Simulation summary

We ran HSE06 on VZr2 [P6/mmm] and found that its single-crystal elastic constant C13 is 45.08 GPa, its single-crystal elastic constant C33 is 217.9 GPa, its single-crystal elastic constant C44 is 20.05 GPa, its highest spin moment of any atom is 2.524 Bohr magnetons, its VRH Poisson's ratio is 0.294 and its longitudinal sound velocity vl (polycrystalline) is 4.531 km/s.
When NaYIn2Br6 [R3] is calculated with r2SCAN, the cell length a is 7.884 Å, the cell length c is 19.28 Å, the volumetric mass density is 3.940 g/cc, the average nearest-neighbor distance is 2.909 Å, the shortest center-to-vertex distance in the Br coordination polyhedron is 2.782 Å and the d_max from Br to its first coordination shell is 3.409 Å.
We ran HSE06 on SrCaCu2Ga2 [P-3m1] and found that its minimum optical phonon frequency ω_min at the Γ point (imaginary modes negative) is 73.22 cm⁻¹.
When α-diplatinum silicide (+1% uniaxial deformation along [001]) is calculated with HSE06, the volume is 15.4 Å³ per atom. When unstrained Pt2Si (I4/mmm) is measured, the volume is 15.49 Å³/atom (diffraction).
We ran PET-OMat-S (machine-learned potential) on As3GaIn3N [P3m1, trigonal] and found that its E_form is -0.05 eV atom⁻¹.
We ran r2SCAN on CdZnHg2STe3 [Amm2] (-2.4% biaxial strain in the (001) plane) and found that its cell length a is 4.335 Å, its unit cell dimension b is 8.683 Å, its cell length c is 12.98 Å, its volumetric mass density is 6.756 g/cc, its average nearest-neighbor distance is 2.599 Å and its shortest center-to-vertex distance in the Te coordination polyhedron is 2.602 Å.
When Sn2TiS6 [C2/m] is calculated with r2SCAN+rVV10, the volume is 22.1 Å³ per atom.
We ran r2SCAN+rVV10 on ordered PbMnS1.5Te0.5 [Pm, monoclinic] (remark: not the ground state; doubtful) and found that its mh* (harmonic average over directions) is 0.389 m0.
We ran PET-MAD-S 1.6 (machine-learned potential) on AlB2-type TaB2 [P6/mmm] (-2% uniaxial strain along [11-20]) and found that its minimum optical phonon frequency ω_min at the Γ point (imaginary modes negative) is 409.2 cm⁻¹.
We ran rVV10 on CaI6MgV [P312, trigonal] (+2% biaxial (0001) strain at constant perpendicular cell length) and found that its highest spin moment of any atom is 2.744 Bohr magnetons, its strain energy is 4.860 meV/atom and its average in-plane normal stress (+ tensile, − compressive) is 1.043 GPa.
When BaMg2N2 [P-3m1, trigonal] (under 12 GPa pressure) is calculated with r2SCAN, the minimum optical phonon frequency ω_min at the Γ point (imaginary modes negative) is 88.61 cm⁻¹, the isotropic average of the lattice thermal conductivity tensor at 300 K is 11.59 W/mK, the phonon thermal conductivity κph in the plane normal to c at 300 K is 13.73 W/mK, the lattice thermal conductivity κL along c at 300 K is 7.304 W/mK and the mean phonon thermal conductivity κph at 300 K, excluding phonon-isotope scattering is 11.88 W/mK.
We ran HSE06 on Rb2AsOF5 [I4mm] and found that its computed Eg is 5.47 eV.